Computed values

orthorhombic dibarium diphosphate by hybrid DFT (HSE06) → theoretical direct band gap 6.97 eV
Ruddlesden–Popper O₇Sr₃V₂ by hybrid DFT (HSE06) → theoretical direct band gap 2.12 eV, crystal density 5.28 g/cm^3, E_hull (compound itself excluded from the hull) 11 meV/atom
zinc-blende ZnS in F-43m by hybrid DFT (HSE06) → theoretical direct band gap 3.38 eV [experimental value: band gap 3.6 eV (β, 0 K)]
triclinic CeHf₃O₈ in P1̄, no. 2 by hybrid DFT (HSE06) → theoretical direct band gap 3.94 eV
orthorhombic CdMg₂Se₂Te in Cmc2₁, no. 36 by hybrid DFT (HSE06) → theoretical direct band gap 2.77 eV
rhombohedral La₃Mn₂O₁₄Sb₃ in R3̄m, no. 166 by hybrid DFT (HSE06) → theoretical direct band gap 2.57 eV, crystal density 6.34 g/cm^3, E_hull (compound itself excluded from the hull) -22 meV/atom
alpha-gadolinium metaborate by hybrid DFT (HSE06) → theoretical direct band gap 7.53 eV
tetragonal CuLiO in I4/mmm, no. 139 by hybrid DFT (HSE06) → theoretical direct band gap 3.00 eV
Ba3Al3N5 in P-1 by hybrid DFT (HSE06) → theoretical direct band gap 2.95 eV
beta-NaFeO2-type magnesium tin nitride by hybrid DFT (HSE06) → theoretical direct band gap 2.27 eV, theoretical energy gap including spin-orbit interaction 2.27 eV [experimental value: MgSnN2 (alloy, Fm-3m): band gap 2.3 eV]
colquiriite-type CaCrF₆Li by r2SCAN+U → theoretical direct band gap 4.28 eV
orthorhombic Al₅As₃S₃ in Pmm2, no. 25 by hybrid DFT (HSE06) → theoretical direct band gap 2.30 eV
hexagonal barium platinate (BaPtO₃) in P6₃mc, no. 186 by hybrid DFT (HSE06) → theoretical direct band gap 3.79 eV, theoretical energy gap including spin-orbit interaction 3.57 eV
monoclinic Be₂MgSe₃ in Cc, no. 9 by hybrid DFT (HSE06) → theoretical direct band gap 3.85 eV
monoclinic GeK₂OS₂ in P2₁/c, no. 14 by hybrid DFT (HSE06) → theoretical direct band gap 3.80 eV, theoretical energy gap including spin-orbit interaction 3.80 eV
orthorhombic LiMgO₄Sb in Imma, no. 74, spin-restricted by r2SCAN+rVV10 → theoretical direct band gap 3.45 eV
tetragonal Ga₂PSb in I4̄2d, no. 122 by hybrid DFT (HSE06) → theoretical direct band gap 1.61 eV
half-Heusler BiNiY in F4̄3m, no. 216 by hybrid DFT (HSE06) → theoretical direct band gap 1.19 eV
triclinic AlLiO₈Si₃ in P1̄, no. 2 by hybrid DFT (HSE06) → theoretical direct band gap 7.31 eV
monoclinic FeMnO₆Y₂ in P2₁/c, no. 14 by HSEsol → theoretical direct band gap 2.31 eV, crystal density 5.85 g/cm^3, E_hull (compound itself excluded from the hull) 18 meV/atom
tetragonal AlCuMg₂Se₄ in I4̄2m, no. 121 by hybrid DFT (HSE06) → theoretical direct band gap 2.74 eV, theoretical energy gap including spin-orbit interaction 2.69 eV
tetragonal LiRbS in P4/nmm, no. 129 by hybrid DFT (HSE06) → theoretical direct band gap 4.03 eV
orthorhombic O₈Si₂V₃ in Cmce, no. 64 by hybrid DFT (HSE06) → theoretical direct band gap 1.88 eV, crystal density 4.28 g/cm^3, E_hull (compound itself excluded from the hull) 50 meV/atom
sulvanite-type copper vanadium telluride by hybrid DFT (HSE06) → theoretical direct band gap 1.34 eV
trigonal BrSbTe in P3m1, no. 156 by hybrid DFT (HSE06) → theoretical direct band gap 1.28 eV
Rb2Te5 in C2/m by hybrid DFT (HSE06) → theoretical direct band gap 1.09 eV
orthorhombic C₆H₇O₂N₃ in P2₁2₁2₁, no. 19 by hybrid DFT (HSE06) → theoretical direct band gap 2.34 eV
orthorhombic lithium chromium titanium oxide (LiCrTiO₄) in Imma, no. 74 by hybrid DFT (HSE06) → theoretical direct band gap 3.71 eV, crystal density 3.97 g/cm^3, E_hull (compound itself excluded from the hull) -13 meV/atom
orthorhombic Ag₂Cl₃Li in Cmc2₁, no. 36 by hybrid DFT (HSE06) → theoretical direct band gap 3.70 eV, theoretical energy gap including spin-orbit interaction 3.63 eV
orthorhombic yttrium indate by hybrid DFT (HSE06) → theoretical direct band gap 4.28 eV, theoretical energy gap including spin-orbit interaction 4.27 eV [experimental value: YInO3 (P63cm): band gap 3.8 eV (powder, diffuse reflectance edge)]
A-type lanthanum(III) oxide by hybrid DFT (HSE06) → theoretical direct band gap 5.42 eV [experimental value: La2O3 (C-form, Ia-3): optical gap 5.6 eV (film, onset of strong absorption, UV absorption edge)]
Ba3Zr2O7 in I4/mmm by hybrid DFT (HSE06) → theoretical direct band gap 4.87 eV, crystal density 6.13 g/cm^3, E_hull (compound itself excluded from the hull) -1 meV/atom